L12 Pt3Cu, neutral Pt vacancy, in the platinum-rich limit; r²SCAN+rVV10; formation energy: 1.59 eV
U2Pt3Al(110) (#12), sites: 1; RPA, on RPBE's structures; E_ads(H) from the RPA: -0.21 eV
YWN2 (#62); r²SCAN; E_form: -1.26 eV atom⁻¹
orthorhombic perovskite DyCoO3; r²SCAN; elongation of the equilibrium morphology: 1.009; flatness of the equilibrium crystal habit: 1.02; area fraction of the dominant facet family in the Wulff shape: 58 %; average surface energy of the equilibrium crystal shape: 1.83 J/m2; nanoparticle formation energy (size 5 nm): -2.494 eV atom⁻¹; sphericity of the Wulff shape: 0.93
PbGaO(BO3) (Pnma); HSE; mean atomic volume: 12.5 Å³/atom; vs experimental value: volume 12.14 Å³/atom (299 K, diffraction)
TiNb2C3 (#164); r²SCAN; mass density: 6.85 g/cm³; energy relative to the most stable decomposition products: 10 meV per atom; cohesive energy Ec: 7.50 eV atom⁻¹; D(EF): 0.31 per eV per atom
GaTa3O9 (#15); HSE06 with spin-orbit coupling where it matters, over all directions; average electron effective mass: 2.19 mₑ
KTi4S8 (#166); r²SCAN; mean atomic volume: 24.8 Å³/atom
Hf3SnN2(10-10) (#194); RPBE; E_ads(N) from RPBE: -0.84 eV
SrSn2O3 (#54); G₀W₀@r²SCAN (with r²SCAN's spin-orbit coupling added); calculated spin-orbit-corrected G0W0 minimum direct gap: 3.91 eV; calculated G0W0+SOC direct–fundamental gap difference: 0.17 eV
Mg3ZnO4 (#166); r²SCAN; E_form: -2.63 eV atom⁻¹
BaTi4O9 (#59); HSE; calculated energy gap: 4.43 eV; vs experimental value: band gap 3.7 eV
SnO2 (#164); the study of doping limits (r²SCAN+rVV10, against HSE06's band edges); E_CBM − E_pin for n-type doping: -1.52 eV; EF − EV at the p-type doping limit: 1.68 eV
Zr4PdCu3 (#25); r²SCAN; mean atomic volume: 17.9 Å³/atom
Cu2CdGeTeS3 (Cm); HSE; calculated direct gap Eg^dir: 1.26 eV; calculated Eg (with SOC): 1.23 eV; mass density: 5.04 g/cm³; energy relative to the most stable decomposition products: 32 meV per atom
Y3Ni6Si5 (#71); r²SCAN; modulus of rigidity: 61 GPa; Young's modulus: 160 GPa
Ni3RuSi4 (#146); r²SCAN; E_form: -0.50 eV atom⁻¹
SrCuGe3(111) (#107); r²SCAN; surface energy σ: 0.73 J/m2
Hf2CoAl3(11-22) (#194); r²SCAN; surface energy σ: 2.06 J/m2
Mg2Ge2As3P (#5); r²SCAN; mean atomic volume: 24.0 Å³/atom
Ba8Pt8MoTe7O48 (#149); r²SCANh; calculated Eg (with SOC): 2.62 eV; mass density: 6.64 g/cm³; energy relative to the most stable decomposition products: 19 meV per atom
Ca7Pd8SnTe8O48 (P-1); r²SCANh; magnetization M: 0.00 μ_B/atom
PrSbO4 (#14); HSE (remark: 4f levels left out); calculated energy gap: 4.13 eV
TiSnO4 (I41md); the study of doping limits (r²SCAN, against HSE06's band edges); EF − EV at the p-type doping limit: 1.21 eV; E_CBM − E_pin for n-type doping: -0.26 eV